Formula	Symmetry	System	measured	Method	Remark	Result
monoclinic Br5Cl5Cs2Sn4	No. 8	-	-	PBE	-	min. optical phonon freq. at Γ (imag. as negative) 26.83 cm⁻¹
orthorhombic BaHfO6PbZr	No. 47	-	-	PBE	doubtful	hole effective mass mh* harmonically averaged over directions 1.732 m_0
orthorhombic Si8Ta3Zr	No. 38	-	-	r2SCAN	-	E_f -0.34 eV per atom
γ-CuBr	F-43m	+1% uniaxial strain along [111]	unstrained CuBr (F-43m): highest zone-centre phonon = 135 cm⁻¹ (77 K, inelastic neutron scattering)	PET-OMAD-S (machine-learned potential)	without LO-TO splitting	top zone-centre optical mode 144 cm⁻¹
Mo2SeTe3	Pm	-	-	SCAN	doubtful: it includes the strain energy of another functional's geometry	E_f -0.33 eV per atom
monoclinic S3Zr	No. 11	lattice parameters set to TiS3 values	-	PET-OMat-S+D3(BJ) (machine-learned potential)	-	bulk modulus B 90 GPa
CaZnGeSb2	P-6m2	on the lattice of CaZnGeAs2	-	r2SCAN+rVV10	-	mean density of states in a window of roughly ±0.2 eV centred on EF 0.329 states/eV per atom
trigonal LuO3Y	No. 156	-	-	MACE-MPA-0+D3(BJ) (machine-learned potential)	-	volume 13.0 A^3/atom
orthorhombic As2EuRh	No. 62	-	-	PBE+U	-	E_f -0.81 eV per atom
trigonal AlGaN2	No. 156	-	-	PBEsol	-	min. optical phonon freq. at Γ (imag. as negative) 181.0 cm⁻¹
tetragonal HfO8Si2Zr	No. 119	-	-	WC	-	computed Eg^dir 4.984 eV
Ti3AlC2	P63/mmc	-	-	r2SCAN	doubtful: it includes the strain energy of another functional's geometry	E_f -0.92 eV per atom
LiNbCl3	P63/mmc	-	-	PBEsol	-	volume 27.4 A^3/atom
rhombohedral CrO3V	No. 161	under +4.5% shear between [1-100] and [11-20]	-	LDA	-	net magnetization 0.20 μB/atom
CaFCl	P63/mmc	+2% biaxial strain in the (11-20) plane, other dimensions held	-	PBE+D3(BJ)	-	energy difference ΔE with respect to the unstrained lattice 4.948 meV/atom; direction-averaged in-plane stress σip (positive for tension) 2.048 GPa
rhombohedral AlO3Y	No. 167	-	-	PBE	-	computed Eg^dir 5.164 eV
SnSi3Ge4	R3m	-2.25% biaxial strain in the (0001) plane	-	LDA	-	mean density of states in a window of roughly ±0.2 eV centred on EF 0.103 states/eV per atom; energy difference ΔE with respect to the unstrained lattice 11.89 meV/atom; direction-averaged in-plane stress σip (positive for tension) -3.799 GPa
rhombohedral Al2LaO6Y	No. 155	under biaxial strain of -2.4% in the (0001) plane	-	PBE	-	energy difference ΔE with respect to the unstrained lattice 18.53 meV/atom; direction-averaged in-plane stress σip (positive for tension) -11.58 GPa
triclinic Fe2O14P4Sr	No. 2	under biaxial strain of +1.5% in the (001) plane	-	rSCAN	not the ground state	net magnetization 0.48 μB/atom
trigonal GaIn5Se4Te2	No. 156	[11-20] axis strained by +1.5%, remaining dimensions unchanged	-	PBE+D3(BJ)	doubtful: the gap is so narrow that the bands may be crossed or inverted	computed energy band gap 0.11 eV
trigonal HgS2Te2Zn3	No. 156	under biaxial strain of -1% in the (0001) plane	-	PBEsol	-	lattice parameter along the a axis 4.091 angstrom; c 27.32 angstrom; density 6.005 g cm⁻³; average nearest-neighbor distance 2.444 angstrom; smallest first-neighbour distance of tellurium 2.571 angstrom; longest Te–neighbour distance in the first coordination sphere 2.777 angstrom
cubic AsBaNiO6Sr	No. 216	+3% uniaxial strain parallel to [001]	-	PBEsol	doubtful	mean density of states in a window of roughly ±0.2 eV centred on EF 0.445 states/eV per atom
monoclinic Al2Ga3InN6	No. 8	(001)-plane biaxial strain: +1%, cell clamped out of plane	-	PBE	-	average electron effective mass 0.18 m_0
trigonal Ba2MoS6Ti	No. 164	-	-	PBEsol	-	volume 21.8 A^3/atom